Computed values

formula & space group & case & observed & theory & remark & work function [eV] \\
\hline
(111) L12 Fe$_3$Pd surface & Pm$\bar{3}$m, cubic & 4.3 Å film & - & GGA-PBE & - & 4.67 \\
Td-WTe$_2$ & - & sheet, 1 layer & WTe2 (Pmn21): work function = 4.9 eV ((001) face, laser ARPES) & LDA & - & 3.90 \\
TaSeS & R3m, rhombohedral & sheet, 3 layers & - & PBE+D3(BJ) & doubtful & 5.73 \\
(10$\bar{1}$0) RhPt surface & R$\bar{3}$m, rhombohedral & 4.7 Å film & - & GGA-PBEsol & - & 5.40 \\